Simulation summary

* Pd<sub>3</sub>Ni<sub>3</sub>GeSi<sub>2</sub> in P-6, biaxially strained by +1.5% in the (0001) plane, cell otherwise fixed: PBE density of states within about 0.2 eV of the Fermi level 0.277 states/eV per atom, energy relative to the unstrained cell 6.109 meV/atom, mean in-plane stress, positive in tension 5.126 GPa
* Y<sub>2</sub>SiWO<sub>8</sub> in I-4, +1% [001] uniaxial strain: PBEsol volume 12 Å³ per atom
* magnesium zinc oxide MgZnO<sub>2</sub> in P3m1: rigid-ion Morse (force field) elastic Debye temperature 418.6 K
* orthorhombic MnAl<sub>6</sub>, biaxially strained by +2.25% in the (001) plane, cell otherwise fixed: PBE mean distance to the nearest neighbour 2.534 Å, shortest distance from Al to its first shell of neighbours 2.460 Å, longest distance from Al to its first shell of neighbours 3.052 Å
* Sr2WO5 in Pnma: revTPSS (remark: doubtful: it includes the strain energy of another functional's geometry) energy of formation -2.7 eV per atom
* MgPbZnS3 in P3m1: LDA mean electron mass 0.26 electron masses
* magnesium zinc indium oxide MgZnIn<sub>4</sub>O<sub>8</sub> in F-43m, (001) in-plane biaxial strain of -2%: PBE volume 13 Å³ per atom
* lutetium yttrium nitride LuY<sub>2</sub>N<sub>3</sub> in P-3m1: MACE-MPA-0 (machine-learned potential) shear modulus (Hill average) 123.8 GPa, Young's modulus (Hill average) 295.1 GPa, elastic constant C11 324.3 GPa, elastic constant C12 76.53 GPa, elastic constant C13 73.96 GPa, elastic constant C33 338.1 GPa
* rocksalt CsI, biaxially strained by +3% in the (111) plane, cell otherwise fixed: HSE06@PBE computed smallest direct gap 4.790 eV [expt.: unstrained CsI (CsCl type, Pm-3m): band gap 6.1 eV]
* rutile GeO<sub>2</sub>, uniaxial ε_[100] = +2%, ε<sub>⊥</sub> = 0: MACE-MPA-0 (machine-learned potential) energy relative to the unstrained cell 3.170 meV/atom, uniaxial stress, positive in tension 5.086 GPa
* cadmium mercury iodide CdHgI<sub>4</sub> in P-4m2, (001) in-plane biaxial strain of -0.75%: PBE+D3(BJ) (remark: without LO-TO splitting) top optical phonon 162 cm⁻¹
* Ga7N4P3 in R3m, +3% uniaxial strain along [0001]: PET-OMAD-S (machine-learned potential) volume 15 Å³ per atom
* tantalum vanadium oxide TaVO<sub>5</sub> in P2<sub>1</sub>/m, using the TaNbO<sub>5</sub> cell parameters: HSE06 computed band gap 2.2 eV
* SnSi<sub>2</sub>Ge<sub>3</sub> in Imm2: HSE06@PBE computed smallest direct gap 1.164 eV
* strontium nickel arsenide SrNi<sub>2</sub>As<sub>2</sub> in I4/mmm: SCAN computed band gap 0.0 eV [expt.: band gap 0 eV (a metal, no gap)]
* open-framework Si (Si24), under 8 GPa: PBE mean electron mass 0.29 electron masses [expt.: Si (phase not stated) at ambient pressure: electron mass 0.19 m_e (lowest value of the anisotropic mass)]
* Cr3Te4 in C2/m, -3% biaxial strain in the (010) plane: PET-OMat-S (machine-learned potential) energy relative to the unstrained cell 11.47 meV/atom, mean in-plane stress, positive in tension -2.546 GPa
* Ba2NiTl2O6 in Aea2: PBE+U largest spin moment on one atom 1.710 μB
* As1 Br3 Ca3 in Pm-3m, cubic: LDA energy of formation -2.1 eV per atom
* AlNbCSi in R3m: PBEsol energy of formation -0.3 eV per atom
* barium lead tin oxide Ba<sub>2</sub>PbSnO<sub>6</sub> in I4/m, under 6 GPa: GLLB-SC mean electron mass 0.26 electron masses
* β-Ge<sub>3</sub>N<sub>4</sub> in P6<sub>3</sub>/m: r²SCAN static permittivity 9 [expt.: Ge3N4 (amorphous): static permittivity 8 (CVD film)]
* Mo: LAK density of states within about 0.2 eV of the Fermi level 0.528 states/eV per atom, mean Fermi velocity 8.496 10⁵ m/s, Drude plasma energy (mean over directions) 8.472 eV, resistivity times mean free path, ρλ (mean over directions) 6.514 10⁻¹⁶ Ω m² [expt.: plasma energy 7.5 eV; Mo (Im-3m): product of resistivity and mean free path 6.2 10⁻¹⁶ Ω m² (film, 295 K, by Fuchs' model, Fuchs-Sondheimer fit of resistivity against thickness)]
* MgPdO2 in R-3m: PBEsol density of states within about 0.2 eV of the Fermi level 1.293 states/eV per atom, mean Fermi velocity 1.585 10⁵ m/s